At the DFT (r2SCAN) level, OsGe2 (space group C2/m) shows a shear modulus of 119 GPa and a Young's modulus of 293 GPa.
At the RPBE level, 2H-silicon (compare: elements) shows a volume in RPBE of 20.81 Å³ per atom and a formation energy in RPBE of 0.012 eV per atom. In experiments on Si (Fd-3m), the volume is 20.02 Å³/atom (298 K, diffraction).
According to PET-MAD, on structures that it relaxed and DFT didn't, Sr4ON (1 1 1) (space group #10) (remark: on (111), with the saddle 0.31 eV below the gas) has a barrier to splitting gaseous NH3 by a learned potential, which relaxed the structures of 0.00 eV.
At the DFT (r2SCAN) level, AgLu7Ge4O20 (space group #1) shows a density of 7.56 g/cm³, an energy above competing phases of 62 meV/atom and a cohesive energy of 6.10 eV/atom.
At the DFT (PBEsol) level, W18Ta4SbP (space group #99) shows a shear modulus of 131 GPa and a Young's modulus of 335 GPa.
According to DFT (r2SCAN), SrScZr2N4 (space group R-3m) has a density of 5.90 g/cm³, an energy above competing phases of 7 meV/atom, a cohesive energy of 6.37 eV/atom and a states at Fermi level of 0.17 per eV per atom.
According to DFT (r2SCAN), Cd4ZnS5 (space group R3m) has a calculated band gap of 1.61 eV.
According to a learned potential, on a structure that the potential relaxed and DFT didn't, BaZn4Se5 (space group P213) has a volume by a learned potential, on a structure that it relaxed and DFT didn't of 24.86 Å³ per atom, a formation energy by a learned potential, on a structure that it relaxed and DFT didn't of -1.109 eV per atom and an energy above rivals by a learned potential, on a structure that it relaxed and DFT didn't of 99 meV per atom.
According to r²SCAN+rVV10, CdTe2 (space group #205) has a bulk modulus of 47 GPa.
According to DFT (PBEsol), Ti9C8As2 (space group #164) has a formation energy of -0.85 eV/atom.
According to DFT (r2SCAN), Pd2NiNb (space group #139) has a volume of 14.3 Å³/atom.
At the DFT (r2SCAN) level, aluminum titanate (space group #15) shows a volume of 9.4 Å³/atom.